Computed values

crystal & symmetry & case & functional & remark & result & experimental value \\
\hline
In2La3RbTe3 & P3m1, #156 & (0001) facet & r2SCAN+rVV10 & - & surface energy σ 0.5 J/m2 & - \\
SO2 & Aea2 & - & r2SCAN+rVV10 & - & compression modulus 12 GPa & - \\
InHo2Ge2 & P4/mbm, #127 & (211) facet & r²SCAN & - & surface energy σ 0.9 J/m2 & - \\
CdAs2 & I4122 & - & r2SCAN+rVV10 & - & calculated band gap 0.6 eV & band gap 1.0 eV (298 K) \\
NiCo2Si & F-43m, #216 & (331) facet & r²SCAN & - & surface energy σ 2.1 J/m2 & - \\
TiMgCu2O4 & C2/m, #12 & - & HSE & - & cell volume per atom 11 Å^3/atom & - \\
half-Heusler GaPtTa & - & (111) facet & GGA-PBEsol & may be polar & surface energy σ 2.1 J/m2 & - \\
rhombohedral bismuth telluride & R-3m, #166 & - & r2SCAN+rVV10 & - & magnetization M 0.0 Bohr magnetons per atom & - \\
Hf2CuLiN2Se2 & P2/m, #10 & - & HSE & - & calculated band gap 1.5 eV & - \\
FeAl & R-3m & - & r²SCAN & the magnetic order is undecided & magnetization M 1.1 Bohr magnetons per atom & - \\
BeZnS2 & Pmc21, #26 & - & r²SCAN & - & compression modulus 87 GPa & - \\
Nb6Mg3O11 & P-3m1, #164 & - & r²SCAN & - & compression modulus 197 GPa & - \\
SnCa7Ge12O32 & Cm, #8 & - & HSE & - & calculated band gap 3.2 eV & - \\
potassium trichlorostannate & P212121, #19 & - & r2SCAN+rVV10 & - & mass density 3.09 g/cm³; energy above the lowest-energy combination of other phases -3 meV atom⁻¹; cohesive energy 3.34 eV/atom & - \\
Rh4Al3Sn2 & I4/mmm & (001) surface, slab: large & r²SCAN & - & ΔE_H* (r2SCAN) 0.25 eV & - \\
ZnY2Se4 & Fd-3m, #227 & - & r2SCAN+rVV10 & - & magnetization M 0.0 Bohr magnetons per atom & - \\
La2Tl & Pnma & - & a search for other structures (r2SCAN, from learned potentials' guesses) & - & ΔE from this crystal to the lowest-energy alternative found by structure search -14 meV atom⁻¹ & - \\
ordered Mg0.5Zn0.5O & I41/amd, #141 & Cu_Mg & the study of a defect (r2SCAN, against HSE06's band edges) & - & formation energy of the defect with the Fermi level at mid-gap, under growth conditions that favour it 0.66 eV & - \\
Ti6Au3N4 & P3m1, #156 & - & r²SCAN & - & G 82 GPa; elastic modulus (E) 215 GPa & - \\
Mg2CdTe3 & P42/mmc & - & r2SCAN+rVV10 & - & ΔE_f -0.7 eV/atom & - \\
Au2Ir2Cr3 & I4/mmm, #139 & - & r²SCAN & - & maximum local magnetic moment 3.09 Bohr magnetons; magnetization 0.00 T; spin polarization ratio at the Fermi energy (absolute value) 0.00 %; energy of the lowest non-ferromagnetic order relative to the ferromagnetic state -219 meV per magnetic atom & - \\
Ta35MnN18 & Cm, #8 & - & r²SCAN & - & calculated band gap 0.0 eV & - \\
Y2La2O5Se & P-3m1, #164 & - & r²SCAN & - & cell volume per atom 17 Å^3/atom & - \\
Bi2Pd & Pa-3, #205 & - & r2SCAN+rVV10 & - & cell volume per atom 25 Å^3/atom & Bi2Pd (I4/mmm): volume 24.46 Å³/atom (diffraction) \\
Nb2Y5O12 & C2/m, #12 & - & r²SCAN & - & ΔE_f -3.6 eV/atom & - \\
TaZr2C3 & P-3m1, #164 & - & r²SCAN & - & G 200 GPa; elastic modulus (E) 479 GPa & - \\
AuSc15O16(SeO3)8 & P1 & - & r²SCAN & - & G 50 GPa; elastic modulus (E) 128 GPa & - \\
TiHf6N8 & P63mc, #186 & - & r²SCAN & - & G 148 GPa; elastic modulus (E) 371 GPa & - \\
MnGdCe3Rb7S12 & C2, #5 & (110) facet & r2SCAN+rVV10 & may be polar & surface energy σ 0.5 J/m2 & - \\
IrSn2 & Cmce & (311) surface & r²SCAN & - & surface energy σ 1.0 J/m2 & - \\
YSi3 & Cmcm & - & r2SCAN+rVV10 & - & magnetization M 0.0 Bohr magnetons per atom & - \\
H3OCdCl2F & P-3m1, #164 & (0001) facet & r2SCAN+rVV10 & - & IE (semilocal DFT) 8.30 eV; EA (semi-local DFT) 4.09 eV & - \\